r²SCAN+D3(BJ) gives WTi2S2Se4 (space group P3m1) a volume of 21.1 Å³/atom. r²SCAN+D3(BJ) predicts that hafnium triselenide (space group P21/m) ((001) in-plane biaxial strain of -1%) has a lattice constant a of 5.338 Å, a lattice constant b of 3.679 Å, a lattice constant c of 9.483 Å, a density of 7.473 g/cm³, a mean distance to the nearest neighbour of 2.526 Å and a shortest distance from Hf to its first shell of neighbours of 2.697 Å. Measurements on HfSe3 (P21/m) find a = 5.379 Å (295 K, powder X-ray diffraction, on the paper's own axes). r²SCAN+D3(BJ) gives C4H4GaI3N2 (space group P-1) ((001) in-plane biaxial strain of -0.8%) a volume of 19.3 Å³/atom. Experiment gives unstrained C4H4GaI3N2 (P-1) a volume of 19.56 Å³/atom (123 K, diffraction). MACE-MPA-0 (machine-learned potential) gives Hf2VW3 (space group P4/mmm) a bulk modulus of 193 GPa. PET-OMat-S (machine-learned potential) gives Au5NiSb (space group P4/mmm) (on the lattice of Au5NiAs) a bulk modulus of 141 GPa. PET-MAD-S 1.6 (machine-learned potential) gives AgIn3As2S2 (space group P-4m2) a volume of 26.5 Å³/atom. GGA-PBEsol gives SrGe2Te3 (space group P-3m1) an elastic Debye temperature of 251.7 K. MACE-MPA-0 (machine-learned potential) predicts that Co4PtRh3 (space group R3m) has a volume of 13.1 Å³/atom. LDA gives Pb2BiNbO6 (space group C2/m) (remark: doubtful: it includes the strain energy of another functional's geometry) a formation energy of -2.08 eV/atom. rev-vdW-DF2 predicts that Pt2S2SeTe (space group Cm) has a formation energy of -0.40 eV/atom. HISS gives AgMnTiSe4 (space group C2/m) (lattice parameters set to AgMnTiS4 values) a largest spin moment on one atom of 3.801 μB. PET-MAD-S 1.6+D3(BJ) (machine-learned potential) predicts that Te2BiAsCl2 (space group Cm) has a volume of 30.3 Å³/atom. GGA-PBEsol predicts that CoNiGeSi (space group Pm) ((001) in-plane biaxial strain of +0.5%) has a density of states within about 0.2 eV of the Fermi level of 0.349 states/eV per atom, an energy relative to the unstrained cell of 0.548 meV/atom and a mean in-plane stress, positive in tension of 1.474 GPa. B3LYP predicts that C6H8Cl2N2Ni (space group P2/c) (at 1.5 GPa) has a calculated smallest direct gap of 3.734 eV. HSE06@PBE predicts that vacancy-ordered double perovskite cesium tellurium chloride has a calculated band gap of 3.41 eV. When it is measured, the optical gap is 3.15 eV (powder, 300 K, UV-vis absorption). r²SCAN predicts that Mg2SiGeP2As2 (space group C2) (C2 ordering, 50% unlike pairs) has a formation energy of -0.42 eV/atom.